Crystal	Symmetry	Case	Theory	Remark	Result	measured
ZrSnSe2Te2	-	atomically thin sheet, +4.8% uniaxial strain along a shortest lattice vector, other dimensions held	DFT (PBEsol)	-	calculated bandgap 0.0 eV	-
WVC2	Pmm2	-	DFT (PBE)	-	cell length a 2.778 angstrom; lattice constant b 2.881 angstrom; c-axis length 4.981 angstrom; mass density 10.78 g/cm³; average nearest-neighbour interatomic distance 2.157 angstrom; shortest W nearest-neighbour distance 2.173 angstrom	-
Pb2HfTiO6	I4/m	-1.6% biaxial strain in the (001) plane	DFT (PBEsol)	-	V/N 13 Å3/atom	-
ZrHfO4	P4/mmm	at 5 GPa	MACE-MPA-0 (machine-learned potential)	without LO-TO splitting	top zone-centre optical mode 678 cm^-1	-
MoSTe	P-3m1	-	PBE+D3(BJ)	-	cell length a 3.311 angstrom; c-axis length 25.83 angstrom; mass density 6.923 g/cm³; average nearest-neighbour interatomic distance 2.565 angstrom	-
CaFe2As2O8	P1	-	PBE+U	-	largest local spin magnetic moment μ_spin 3.740 μB	-
Ca2BiTaO6	I4/m	-	BLYP	-	calculated smallest direct gap 2.479 eV	-
ScInN2	R-3m	-	DFT-LDA	-	V/N 12 Å3/atom	-
TiFe	Pm-3m	+3.6% biaxial strain in the (001) plane	DFT (PBE)	-	V/N 14 Å3/atom	unstrained TiFe (Pm-3m): volume 13.18 Å³/atom (diffraction)
Ba2ZrPbO6	P4/mmm	-	SevenNet-0 (machine-learned potential)	without LO-TO splitting	top zone-centre optical mode 643 cm^-1	-
Pb2HfZrO6	Fm-3m	on the lattice of Pb2HfTiO6	DFT (PBEsol)	-	electron band mass 0.25 mₑ	-
rock-salt hafnium nitride	Fm-3m	-	DFT (PBEsol)	-	second-order elastic constant C44 120.4 GPa; ν_H 0.258; aggregate compressional wave velocity V_P 6.007 km/s; S-wave velocity of the polycrystalline material 3.430 km/s; θ_D^el 504.2 K	C44 150 GPa (295 K, neutron scattering), Poisson's ratio 0.25 (cubic), Debye temperature 421 K (B1, calorimetric, computed per mole of metal atoms, not per mole of all atoms, low-temperature specific heat)
NbTi2ReS8	P3m1	on the lattice of NbW2ReS8	PBE+D3(BJ)	-	density of states N(E) averaged over approximately E_F ± 0.4 eV 0.503 states/eV per atom; near-E_F spin polarization 7.63 %	-
trigonal tellurium	P3_221	-0.8% uniaxial strain along [1-100]	SevenNet-l3i5 (machine-learned potential)	without LO-TO splitting	top zone-centre optical mode 102 cm^-1	unstrained Te (P3221): highest zone-centre phonon 141 cm⁻¹ (Raman at room temperature)
Mg2Hg3O5	Imm2	-	PBEsol0	-	calculated smallest direct gap 1.409 eV	-
Mg5S4Se	R3m	-	MACE-MPA-0 (machine-learned potential)	-	min. optical phonon freq. at Γ (imag. as negative) 42.09 cm^-1	-